Calculated properties

r²SCAN run on MgTiNi2Bi2 [I-42d], temperature: 300 finished: c-axis lattice thermal conductivity at room temperature from the Boltzmann transport equation with r2SCAN = 6.57 W/m·K
r²SCAN run on Mg3HgS4 [P-3m1] finished: mass per unit volume = 4.10 g/cm3, cohesive energy = 3.43 eV per atom
r2SCANh run on monoclinic TiGaCdLaO6 [Pc] (remark: without LO-TO splitting) finished: highest phonon wavenumber at q = 0 (without LO–TO splitting) = 771 cm^-1
HSE06 run on tetragonal Be3CdTe4 [I-42m] finished: net magnetic moment μ = 0.00 μ_B/atom
r²SCAN run on tetragonal PbZnCs2 [P42/m], (001) facet finished: E_surf = 0.12 J m-2
r2SCAN+rVV10 run on PtTe5 [P21/m] finished: net magnetic moment μ = 0.00 μ_B/atom
r2SCAN+rVV10, for the best-conducting or the mean polarisation run on trigonal Sn3In3AuPt2 [P3m1] (remark: above a zero of ε1 at 1.61 eV that is too damped to count) finished: lowest plasmon energy for the most conductive or the average polarisation = 13.43 eV
HSE06 run on orthorhombic Be2MgS3 [Imm2] finished: calculated bandgap energy = 4.04 eV
r²SCAN run on orthorhombic Ti4YLuLa2O10S4 [Amm2], (111) facet finished: E_surf = 0.99 J m-2
r²SCAN run on orthorhombic AlAcN2 [P212121] finished: low-frequency dielectric constant = 20.6
r2SCAN, harmonic run on monoclinic CuNb2Hf [C2/m] finished: min. optical phonon freq. at Γ (DFT-r2SCAN, neg. if imag.) = 37 cm^-1, highest Γ-point phonon frequency without LO-TO splitting (r2SCAN) = 216 cm^-1, DFT (r2SCAN) frequency of the lowest-lying period-doubling lattice mode (imaginary taken as negative) = 3 cm^-1, largest imaginary phonon frequency (r2SCAN, given as negative, 0 if none) = 0 cm^-1, highest frequency in the r²SCAN phonon dispersion = 216 cm^-1, avg. phonon freq. (DFT, r2SCAN) = 137 cm^-1
r2SCAN, from the optical spectrum run on tetragonal Ga [P42/mnm] finished: free-carrier plasma frequency ωp = 8.21 eV
r2SCAN+U run on monoclinic RuCrCa2O6 [P21/c] finished: net magnetic moment μ = 0.00 μ_B/atom
r2SCAN+U run on triclinic Mn7FeO18N [P1] finished: bulk elastic modulus = 146 GPa
r²SCAN run on orthorhombic NiW3B3 [Cmcm] finished: ΔEf = -0.44 eV per atom
Boltzmann transport with scattering in proportion to the density of states (r2SCAN's bands fitted to HSE06's, with spin-orbit coupling) run on CoPTe [P213], temperature: 600, bands: hse06, doping: 21 finished: Seebeck coefficient at 600 K and an electron concentration of 10²¹ cm⁻³ with a scattering rate proportional to the density of states = -129 uV/K, thermopower at 600 K for hole doping of 10²¹ cm⁻³ in the DOS scattering model = 44 uV/K
r²SCAN run on orthorhombic W2Na2O7 [Ima2] finished: optical dielectric constant calculated with r2SCAN = 4.26
GGA-PBEsol run on cubic Pt17Co12 [I-43m] finished: mean spin polarization of the phonon-limited electrical conductivity = 92 %, maximum spin polarization of the phonon-limited current over all directions = 92 %, unsigned mean current spin polarisation with phonon scattering alone = 92 %, phonon-limited electrical resistivity at room temperature in the lowest-resistivity direction = 27.85 micro-ohm cm
r²SCAN run on La3Co8 [Im-3m], (110) surface finished: E_surf = 1.07 J m-2
r²SCAN run on argutite (GeO2) finished: BTE-calculated LTC along the a axis at room temperature using r2SCAN = 39.01 W/m·K, κL along b at room temperature (r2SCAN, phonon BTE) = 39.01 W/m·K, c-axis lattice thermal conductivity at room temperature from the Boltzmann transport equation with r2SCAN = 62.27 W/m·K, mean free path above which phonons carry half of the heat at room temperature (Boltzmann transport, r²SCAN) = 61.9 nm, mean κ_lat at room temperature with no phonon–isotope scattering (r2SCAN phonon BTE) = 49.35 W/m·K, fractional four-phonon contribution to the inverse lifetime of heat-carrying phonons at room temperature from Boltzmann transport theory at the r2SCAN level = 2.4 % [experiment: GeO2 (P42/mnm): thermal conductivity 52.9 W/(m K) (film, 1100 nm, along c, 300 K, time-domain thermoreflectance)]
HSE06 run on paratellurite (TeO2) finished: birefringence at 193 nm from the HSE06 band structure = 0.311, index of refraction at λ = 193 nm (HSE06) = 2.09
r²SCAN run on c-Zr3N4 [I-43d] finished: mass per unit volume = 7.04 g/cm3, formation energy with respect to competing phases = 61 meV per atom, cohesive energy = 6.91 eV per atom [experiment: density 7.15 g/cm³ (cubic (c-Zr3N4))]
r²SCAN run on RuIr3O8 [Immm] finished: mass per unit volume = 10.55 g/cm3, formation energy with respect to competing phases = -1 meV per atom, cohesive energy = 5.22 eV per atom, N(EF) = 0.42 per eV per atom
r2SCAN+rVV10 run on rhombohedral ThYGeAs [R3m] finished: net magnetic moment μ = 0.00 μ_B/atom
HSEsol run on LiAlTiO4 [Imma] finished: ΔEf = -3.06 eV per atom
r²SCAN run on monoclinic PtNaKO2 [P21/m] finished: ΔEf = -1.21 eV per atom
r2SCAN, Reuss's bound at 300 K run on orthorhombic TaLu3O7 [C2221] finished: Reuss bulk modulus KR at room temperature (r2SCAN) = 152.9 GPa
r²SCAN run on Sc3Pd2Au4 [I4/mmm], (114) surface finished: E_surf = 1.35 J m-2
r²SCAN run on cubic Zr2Sc6CN6 [Fm-3m] finished: net magnetic moment μ = 0.00 μ_B/atom
r²SCAN run on tetragonal Fe4V2Li5C2F5 [P4/nmm] finished: mass per unit volume = 4.80 g/cm3, formation energy with respect to competing phases = 37 meV per atom, cohesive energy = 4.94 eV per atom, N(EF) = 0.27 per eV per atom
r2SCAN+rVV10 run on cubic MgSr3O [Pm-3m] finished: optical transmission window width above the lowest-energy plasmon = 0.00 eV, energy width of the hyperbolic regime = 0.00 eV, chroma √(a*² + b*²) = 10, L* value = 67, red–green coordinate a* = 4, b* = -9
isotropic Eliashberg theory in r2SCAN run on tetragonal Nb4Ti [I4/m] finished: isotropic Migdal–Eliashberg critical temperature = 19.1 K